Computed values

| compound | symmetry | case | measured | method | remark | result |
|---|---|---|---|---|---|---|
| cubic BiScO3 | Pm-3m, #221 | at 5 GPa | BiScO3 (C2) at ambient pressure: volume = 13.73 Å³/atom (diffraction) | r²SCAN | - | volume 12.8 Å3/atom |
| monoclinic Sc5InN6 | C2/m, #12 | - | - | LDA | - | hole eff. mass (directional harmonic avg.) 0.525 mₑ |
| tetragonal ZrNbC2 | P4/mmm, #123 | - | - | PET-OMAD-S (machine-learned potential) | - | formation energy per atom -0.81 eV/atom |
| Zr3Sc | Pm-3m | - | - | PBE | doubtful | DOS(E_F) 1.631 states/eV per atom |
| cubic IrCoAl2 | Fm-3m, #225 | +2% uniaxial strain along [111] | - | PBEsol | - | lattice parameter along the a axis 5.869 Å; ρ 10.03 g cm⁻³; mean nearest-neighbour distance 2.525 Å; minimum distance from Al to its nearest neighbors 2.523 Å; longest Al–neighbour distance in the first coordination sphere 2.595 Å; average transverse strain -0.478 % |
| HfVNbN3 | Imm2 | - | - | PBEsol | - | formation energy per atom -1.45 eV/atom |
| CdTe | P6422 | +2% uniaxial strain along [0001] | unstrained CdTe (F-43m): volume = 34.01 Å³/atom (diffraction) | PET-MAD-S 1.6 (machine-learned potential) | - | volume 31.5 Å3/atom |
| cubic TiNi4Al | F-43m, #216 | -0.8% biaxial strain in the (001) plane | - | PBEsol | - | DOS within ~0.2 eV of E_F 0.855 states/eV per atom; E_strained − E_unstrained 1.552 meV per atom; average in-plane normal stress (+ tensile, − compressive) -2.242 GPa |